Calculated properties

| Crystal | Space group | Case | experiment | Method | Remark | Result |
|---|---|---|---|---|---|---|
| Mg2HgSeTe2 | I-4m2, No. 119 | - | - | GGA-PBEsol | - | hole mass (harmonic mean over directions) 0.228 m_e; shear modulus (Hill average) 13.27 GPa; Young's modulus (Hill average) 35.94 GPa; elastic constant C11 65.31 GPa; elastic constant C12 27.51 GPa |
| Zr2NbCN2 | P-3m1, No. 164 | on the lattice of Zr2VCN2 | - | GGA-PBE | - | density of states within about 0.2 eV of the Fermi level 0.293 states/eV per atom |
| NaCl-type magnesium selenide | - | at 6 GPa | MgSe (zinc blende, F-43m) at ambient pressure: band gap = 4.05 eV (300 K) | HSE | - | calculated band gap 2.84 eV |
| body-centered cubic lithium | - | started as bcc | - | GGA-PBE | - | density of states within about 0.4 eV of the Fermi level 0.481 states/eV per atom |
| γ-CuBr | F-43m | at 1 GPa | CuBr (F-43m) at ambient pressure: volume = 23.03 Å³/atom (diffraction) | GFN1-xTB (tight binding) | - | volume 24.0 Å³/atom |
| cubic lead fluoride | - | - | volume = 17.46 Å³/atom (diffraction) | PET-OMAD-S (machine-learned potential) | - | volume 17.1 Å³/atom |
| rock-salt barium sulfide | Fm-3m, No. 225 | -0.8% biaxial strain in the (110) plane | unstrained BaS (NaCl type, Fm-3m): smallest direct gap = 3.94 eV (single crystal, 2 K, direct gap at X point) | WC | - | calculated smallest direct gap 2.093 eV |
| Be2C (beryllium carbide) | Fm-3m, No. 225 | -0.8% uniaxial strain along [111] | unstrained Be2C (Fm-3m): Young's modulus = 350 GPa, Poisson's ratio = 0.1 | GGA-PBEsol | - | shear modulus (Hill average) 241.8 GPa; Young's modulus (Hill average) 525.3 GPa; energy relative to the unstrained cell 0.814 meV/atom; uniaxial stress, positive in tension -3.949 GPa; Poisson's ratio (Hill average) 0.086 |
| TiHfCN | P4/mmm, No. 123 | - | - | r²SCAN | - | density of states within about 0.2 eV of the Fermi level 0.277 states/eV per atom; mean Fermi velocity 7.121 10⁵ m/s; shear modulus (Hill average) 202.6 GPa; Young's modulus (Hill average) 485.9 GPa; elastic constant C11 553.6 GPa; elastic constant C12 165.2 GPa |
| YSc2InN4 | Cmmm, No. 65 | - | - | PBE0 | - | calculated band gap 2.54 eV |
| galena (PbS) | Fm-3m | started as rocksalt | volume = 26.06 Å³/atom (250 K, diffraction) | GGA-PBEsol | - | volume 25.7 Å³/atom |
| TiTaVC3 | I4mm, No. 107 | - | - | GGA-PBEsol | - | resistivity times mean free path, ρλ (in the basal plane) 8.846 10⁻¹⁶ Ω m²; resistivity times mean free path, ρλ (along c) 8.020 10⁻¹⁶ Ω m²; Poisson's ratio (Hill average) 0.214; longitudinal speed of sound in a polycrystal 8.254 km/s; transverse speed of sound in a polycrystal 4.980 km/s; elastic Debye temperature 762.4 K |
| TiTaC2 | P4/mmm, No. 123 | - | - | GGA-PBEsol | - | formation energy -0.87 eV/atom |
| zinc-blende beryllium telluride | - | - | - | PET-OMAD-S (machine-learned potential) | - | volume 22.1 Å³/atom |
| WMoN | I41md, No. 109 | - | - | GGA-PBEsol | - | resistivity times mean free path, ρλ (along c) 9.222 10⁻¹⁶ Ω m² |
| half-Heusler TiNiSn | F-43m | - | electron mass = 1.9 m_e (half-Heusler, polycrystal, 1.3e+19 carriers per cm³, 298 K, density-of-states, derived from Seebeck coefficient and carrier density, minor Ti6Sn5 and Sn phases, Seebeck and Hall) | LAK | - | mean electron effective mass 0.81 m_e |
| face-centered cubic silver | - | -2% biaxial strain in the (001) plane | - | GGA-PBEsol | - | resistivity times mean free path, ρλ (in the basal plane) 8.351 10⁻¹⁶ Ω m²; resistivity times mean free path, ρλ (along c) 8.268 10⁻¹⁶ Ω m²; mean in-plane stress, positive in tension -2.091 GPa |
| c-boron nitride | - | +2.4% uniaxial strain along [001] | unstrained BN (F-43m): volume = 5.91 Å³/atom (diffraction) | r²SCAN | - | volume 6.0 Å³/atom |
| zinc-blende AlP | F-43m | -4.5% biaxial strain in the (001) plane, other dimensions held | - | GGA-PBEsol | - | energy relative to the unstrained cell 55.24 meV/atom; mean in-plane stress, positive in tension -10.52 GPa |
| TiMo3 | Cmmm, No. 65 | - | - | EAM (force field) | without LO-TO splitting | highest zone-center phonon frequency 292 cm-1 |
| 2H-silicon carbide | - | -1.5% biaxial strain in the (10-10) plane | unstrained SiC (6H, P63mc): thermal conductivity = 273 W/(m K) (single crystal, along c, 300 K, semi-insulating); unstrained SiC (hexagonal α, P63mc): thermal conductivity = 490 W/(m K) (single crystal, in the basal plane, 298 K); unstrained SiC (α, P63mc): thermal conductivity = 490 W/(m K) (300 K) | GGA-PBEsol | - | lowest optical phonon at the zone centre (negative if imaginary) 250.2 cm⁻¹; mean lattice thermal conductivity at 300 K 596.7 W/(m K); lattice thermal conductivity across the c axis at 300 K 617.0 W/(m K); lattice thermal conductivity along the c axis at 300 K 556.2 W/(m K); mean lattice thermal conductivity at 300 K with a single isotope of each element 682.8 W/(m K) |
| La3LuS4 | Pm-3m | - | - | PET-OMat-S (machine-learned potential) | - | formation energy -2.03 eV/atom |
| cuprite (cuprous oxide) | - | -1.5% biaxial strain in the (001) plane, other dimensions held | unstrained Cu2O (Pn-3m): hole mass = 0.58 m_e (cyclotron resonance) | GGA-PBEsol | - | hole mass (harmonic mean over directions) 0.315 m_e; energy relative to the unstrained cell 5.308 meV/atom; mean in-plane stress, positive in tension -4.263 GPa |
| TiNbAlC | P-6m2, No. 187 | - | - | GGA-PBEsol | - | volume 13.9 Å³/atom |
| antifluorite lithium sulfide | - | - | volume = 15.62 Å³/atom (diffraction) | GGA-PBE | - | volume 15.5 Å³/atom |
| YAlN2 | P3m1, No. 156 | +2% biaxial strain in the (0001) plane | - | GW (G0W0 from PBEsol) | - | calculated band gap 2.72 eV |
| chalcopyrite copper gallium telluride | I-42d, No. 122 | - | density = 5.99 g/cm³ (chalcopyrite), a = 6.013, c = 11.92 Å (chalcopyrite) | GGA-PBEsol | - | density 6.014 g/cm³; mean distance to the nearest neighbour 2.568 Å; lattice constant a 5.989 Å; lattice constant c 11.96 Å; mean distance from the Cu site to its 4 nearest neighbours 2.543 Å |
| Ti2CuAl | P4/mmm | - | - | r²SCAN | - | formation energy -0.25 eV/atom |
| defect chalcopyrite cadmium gallium telluride | - | - | volume = 31.32 Å³/atom (diffraction) | PBE+D4 | - | volume 31.7 Å³/atom |
| ordered Zn0.25Cd0.75Se | Cm, No. 8 | - | - | GGA-PBEsol | doubtful | mean electronic relative permittivity 8.047; long-wavelength refractive index (mean over directions) 2.837 |
| ScAlN2 | P3m1 | -4.5% biaxial strain in the (0001) plane | - | HSE | - | calculated band gap 4.15 eV |
| Be5Pd | F-43m | - | - | GGA-PBEsol | - | volume 8.8 Å³/atom |